According to PET-OMAD-S (machine-learned potential), Pt2InP [Pmn21] has a volume of 16.8 Å³ per atom.

According to DFT-PBEsol, Na₄HgAs₂ [R3̄m] has a volume of 27.9 Å³ per atom.

At the PBE+D3(BJ) level, MoSTe [P3̄m1] (ε_biax = -1.5% in the (0001) plane) (remark: doubtful: the gap is so narrow that the bands may be crossed or inverted) shows a calculated band gap of 0.07 eV.

At the DFT-PBEsol level, YCr₅Fe₇ [Imm2] (+2% (001) biaxial strain, out-of-plane dimension fixed) (remark: doubtful) shows an energy relative to the unstrained cell of 12.81 meV/atom.

According to DFT-r2SCAN, SrTiO₃ [P6₃/mmc] has a volume of 12.3 Å³ per atom. Experiment gives SrTiO3 (Pm-3m) a volume of 11.91 Å³/atom (diffraction).

According to DFT (LDA), δ-TiN (at a pressure of 3 GPa) has a density of states at the Fermi level of 0.390 states/eV per atom and a mean Fermi velocity of 7.580 10⁵ m/s.

According to r2SCAN+D3(BJ), Ga₄N₂PAs [Imm2] (remark: doubtful) has a density of states within about 0.2 eV of the Fermi level of 0.074 states/eV per atom.

According to WC, 2H-SiC [P63mc] has a volume of 10.4 Å³ per atom. Experimentally, it has a volume of 10.34 Å³/atom (diffraction).

According to DFT-PBEsol, Te [P3221] (at 4 GPa) has a calculated band gap of 0.00 eV. Experimentally, Te (P3121) at ambient pressure has a band gap of 0.34 eV (300 K).

According to DFT-PBEsol, Li2TaO2 [P-3m1] (+4.5% shear strain between [010] and [100]) has a mean distance to the nearest neighbour of 1.895 Å, a shortest distance from Ta to its first shell of neighbours of 2.281 Å and a longest distance from Ta to its first shell of neighbours of 2.329 Å.

According to DFT-PBE, 4H-Ge (+2.4% (0001) biaxial strain, out-of-plane dimension fixed) has a mean distance to the nearest neighbour of 2.523 Å, a shortest distance from Ge to its first shell of neighbours of 2.509 Å and a longest distance from Ge to its first shell of neighbours of 2.542 Å.

According to DFT-PBEsol, cubic Li₃Bi [Fm3̄m] (+2.4% (001) biaxial strain, out-of-plane dimension fixed) (remark: without LO-TO splitting) has a highest zone-center phonon frequency of 308 cm⁻¹.